- Sb2S2Te (I4/mmm): DFT-PBEsol mass density 5.906 g cm⁻³, ⟨dNN⟩ 2.826 Å, lattice constant a 4.455 Å, c 12.33 Å, average Sb-site bond length (5 nearest neighbors) 2.779 Å
- BaIrO3 (Pm-3m): DFT (r2SCAN) mass density 9.512 g cm⁻³, ⟨dNN⟩ 2.187 Å, lattice constant a 4.039 Å, average Ir-site bond length (6 nearest neighbors) 2.020 Å; vs observed: a = 4.101 Å (diffraction); BaIrO3 (9R, C2/m): density 8.84 g/cm³ (crystallographic density)
- KH (Fm-3m): DFT-PBE mass density 1.442 g cm⁻³, ⟨dNN⟩ 2.847 Å, lattice constant a 5.695 Å, average K-site bond length (6 nearest neighbors) 2.847 Å; vs observed: density 1.43 g/cm³ (B1), a = 5.708 Å (fcc)
- AgCu2Bi (F-43m, #216): DFT-PBEsol mass density 10.66 g cm⁻³, ⟨dNN⟩ 2.821 Å, lattice constant a 6.515 Å, average Bi-site bond length (8 nearest neighbors) 2.821 Å
- PbSrZr2O6 (Cm): DFT-PBE mass density 6.408 g cm⁻³, ⟨dNN⟩ 2.136 Å, lattice constant a 5.960 Å, b lattice parameter 5.906 Å, c 8.441 Å, conventional-cell β 91.02 deg
- BaCaHf2O6 (Pmm2): DFT-PBE mass density 7.269 g cm⁻³, ⟨dNN⟩ 2.175 Å, lattice constant a 4.149 Å, b lattice parameter 8.281 Å, c 4.192 Å, average Ca-site bond length (4 nearest neighbors) 2.454 Å
- CsRbClI (R3m, #160): DFT-PBE mass density 3.284 g cm⁻³, ⟨dNN⟩ 3.546 Å, lattice constant a 5.117 Å, c 25.47 Å, average Rb-site bond length (6 nearest neighbors) 3.580 Å
- fluorite TiO2 (Fm-3m): DFT-PBEsol mass density 4.840 g cm⁻³, ⟨dNN⟩ 2.072 Å, lattice constant a 4.786 Å, average Ti-site bond length (8 nearest neighbors) 2.072 Å; vs observed: TiO2 (phase not stated): density 4170 kg/m³ (rhombic form)
- PtCu5 (P-3m1, #164): DFT-PBEsol mass density 11.62 g cm⁻³, ⟨dNN⟩ 2.521 Å, lattice constant a 2.615 Å, c 12.37 Å, average Pt-site bond length (12 nearest neighbors) 2.637 Å
- HfVSi2 (Cmmm, #65): DFT-PBE mass density 7.775 g cm⁻³, ⟨dNN⟩ 2.551 Å, lattice constant a 3.644 Å, b lattice parameter 4.487 Å, c 7.461 Å, average Hf-site bond length (12 nearest neighbors) 2.882 Å
- hcp Pd (P6_3/mmc, #194): DFT-PBE mass density 11.49 g cm⁻³, ⟨dNN⟩ 2.770 Å, lattice constant a 2.770 Å, c 4.630 Å, average Pd-site bond length (12 nearest neighbors) 2.792 Å; vs observed: Pd (Fm-3m): density 12.02 g/cm³ (wrought metal)
- Ge3Hf3N8 (Pm, #6): DFT-PBE mass density 6.961 g cm⁻³, ⟨dNN⟩ 1.920 Å, lattice constant a 8.297 Å, b lattice parameter 3.310 Å, c 8.333 Å, conventional-cell β 115.6 deg
- InFePI (P4mm, #99): rev-vdW-DF2 mass density 5.482 g cm⁻³, ⟨dNN⟩ 2.567 Å, lattice constant a 3.087 Å, c 10.44 Å, average Fe-site bond length (5 nearest neighbors) 2.340 Å
- AuInSe2 (I4/mcm, #140): DFT (LDA) mass density 9.211 g cm⁻³, ⟨dNN⟩ 2.717 Å, lattice constant a 7.170 Å, c 6.588 Å, average Au-site bond length (14 nearest neighbors) 3.248 Å
- ScB3N4 (Imm2, #44): r2SCAN+rVV10 mass density 2.885 g cm⁻³, ⟨dNN⟩ 1.520 Å, lattice constant a 2.651 Å, b lattice parameter 11.33 Å, c 5.113 Å, average Sc-site bond length (3 nearest neighbors) 1.848 Å
- calcite-type FeBO3 (R-3c): DFT-PBEsol (remark: not the ground state) mass density 4.272 g cm⁻³, ⟨dNN⟩ 1.512 Å, lattice constant a 4.635 Å, average Fe-site bond length (6 nearest neighbors) 2.024 Å; vs observed: density 4.28 g/cm³ (trigonal, 298 K, X-ray density), a = 4.628, c = 14.488 Å (calcite type, 298 K, X-ray powder diffraction)
- LiCuO2 (R-3m, #166): DFT-PBEsol (remark: not the ground state) mass density 4.953 g cm⁻³, ⟨dNN⟩ 2.023 Å, lattice constant a 2.901 Å, c 14.14 Å, shortest interatomic distance involving Cu 1.996 Å
- CrMoO6 (P2_1/m, #11): rVV10 mass density 4.054 g cm⁻³, ⟨dNN⟩ 1.716 Å, lattice constant a 4.109 Å, b lattice parameter 3.587 Å, c 13.56 Å, conventional-cell β 90.31 deg
- Zn2SnO4 (Pbam, #55): DFT-PBEsol mass density 6.406 g cm⁻³, ⟨dNN⟩ 1.955 Å, lattice constant a 5.187 Å, b lattice parameter 9.576 Å, c 3.272 Å, average Zn-site bond length (6 nearest neighbors) 2.308 Å; vs observed: Zn2SnO4 (spinel, Fd-3m): density 6.393 g/cm³ (X-ray density)
- CdSnSTe (R3m, #160): DFT-PBE mass density 6.053 g cm⁻³, ⟨dNN⟩ 2.907 Å, lattice constant a 4.238 Å, c 20.68 Å, average Cd-site bond length (6 nearest neighbors) 2.944 Å
- fcc Ni: DFT-PBE (remark: doubtful) mass density 8.962 g cm⁻³; vs observed: density 8.9 g/cm³ (cubic, 293 K)
- MgSnO3 (C2/m, #12): DFT-PBEsol mass density 5.367 g cm⁻³, ⟨dNN⟩ 2.005 Å, lattice constant a 11.48 Å, b lattice parameter 3.176 Å, c 6.801 Å, conventional-cell β 107.6 deg
- huntite-type LaSc3B4O12: DFT-PBEsol mass density 3.824 g cm⁻³, ⟨dNN⟩ 1.536 Å, lattice constant a 9.832 Å, c 7.921 Å, average Sc-site bond length (6 nearest neighbors) 2.100 Å; vs observed: LaSc3B4O12 (monoclinic, C2/c): density 3.8 g/cm³ (single crystal, undoped)
- HfSi2 (Fddd, #70): DFT (r2SCAN) mass density 8.137 g cm⁻³, ⟨dNN⟩ 2.627 Å, lattice constant a 5.027 Å, b lattice parameter 8.580 Å, c 8.882 Å, average Hf-site bond length (10 nearest neighbors) 2.802 Å; vs observed: HfSi2 (C49, Cmcm): density 8.03 g/cm³